Simulation summary

- Ta6Cu3Ag (space group Amm2): HSE06 computed bandgap 0.00 eV
- BaSeBr (space group Immm): HSE06 computed bandgap 2.60 eV
- PtPdMg₂Sr₂Si₄ (space group C222), (100) biaxial strain, ε = +0.75%: LDA computed bandgap 0.00 eV
- Ge₂BiSbS₅ (space group Cm), constrained to the Ge₂BiSbSe₅ lattice: B1WC computed bandgap 1.17 eV
- YScIn2N4 (space group R-3m), +1.6% uniaxial strain along [0001]: DD-r²SCANH computed bandgap 3.07 eV
- Pd₂VMg (space group P4/mmm): HSE06 computed bandgap 0.00 eV
- NiAs-type CuSn, under +1.5% shear between [0001] and [112̄0]: LDA computed bandgap 0.00 eV
- Ag₄NaBr₅ (space group I4/mmm), (001) biaxial strain, ε = -0.8%: optB88-vdW computed bandgap 0.79 eV
- MgInCu4 (space group F-43m): HISS computed bandgap 0.00 eV
- Al₂Sc₅N₇ (space group R3̄m), (0001) biaxial strain, ε = +1.5%: HISS computed bandgap 1.88 eV
- ordered In₀.₂₅Al₀.₇₅Sb₀.₂₅As₀.₇₅ (space group Pm), constrained to the InGa₃SbAs₃ lattice: HISS computed bandgap 1.80 eV
- Ta2V4N3 (space group C2/m): vdW-DF3-opt1 computed bandgap 0.00 eV
- ordered In₀.₅Al₀.₅As₀.₇₅Sb₀.₂₅ (space group R3m), under uniaxial strain of +1% in the [11̄00] direction: HSE06 computed bandgap 0.17 eV
- AgCuGa2O4 (space group P-6m2), -3.6% biaxial strain in the (0001) plane, other dimensions held: PBEsol computed bandgap 0.63 eV
- AuCs (space group Cmcm): ωB97X computed bandgap 3.61 eV [observed: AuCs (Pm-3m): band gap = 2.5 eV]
- NiPtMoTi (space group Pmmm), constrained to the VMoPtNi lattice: HSE06 computed bandgap 0.00 eV
- ordered Ge₀.₂₅Si₀.₇₅ (space group Cmcm), (001) biaxial strain, ε = -2.25%: GW (G0W0 from HSE06) computed bandgap 0.80 eV
- beta-As2Te3 (space group R-3m), -4.5% uniaxial strain along [0001]: HSE06+D3(BJ) computed bandgap 0.00 eV [observed: unstrained As2Te3 (monoclinic, C2/m): band gap = 1.0 eV (0 K)]
- ordered Mg₀.₅Zn₀.₅O (space group R3m), under 5 GPa pressure: WC computed bandgap 1.80 eV [observed: Mg0.5Zn0.5O (alloy): band gap = 4.5 eV (film, metastable solid solution)]
- Ni3In2Sb (space group P6/mmm): HISS computed bandgap 0.00 eV
- φ-AgIn2 (space group I4/mcm), -3% biaxial strain in the (110) plane: HSE06 computed bandgap 0.00 eV [observed: unstrained AgIn2 (C16, I4/mcm): band gap = 0 eV (a metal, no gap)]
- SnCuIn (space group F4̄3m): PBEsol computed bandgap 0.00 eV
- GeTeI (space group P-1): GW (G0W0 from r²SCAN) computed bandgap 0.88 eV
- ErLuV2O8 (space group I-4): HSE06 computed bandgap 4.38 eV [observed: Lu0.5Er0.5VO4 (alloy, I41/amd): band gap = 3.68 eV (diffuse reflectance)]
- LiAu₃ (space group P4/mmm): r2SCAN computed bandgap 0.00 eV
- AlGaHgSeTe₃ (space group P1): r2SCAN computed bandgap 1.47 eV
- La3ScS6 (space group P3m1): SCAN0 computed bandgap 3.72 eV
- Pb₃Ca₂O₈ (space group C2/m), under 15 GPa pressure: r2SCAN computed bandgap 1.91 eV
- B₅N₃PAs (space group Imm2): HSE06 computed bandgap 1.31 eV
- pyrite-type SiN₂, +1.5% axial strain along [110] at fixed cross-section: r2SCAN computed bandgap 5.56 eV
- Re3S2SeTe3 (space group Cm), at 6 GPa: HSE06+D3(BJ) computed bandgap 0.00 eV
- Zn₂MgSeTe₂ (space group P3m1), constrained to the CdZn₂SeTe₂ lattice: HSE06 computed bandgap 1.66 eV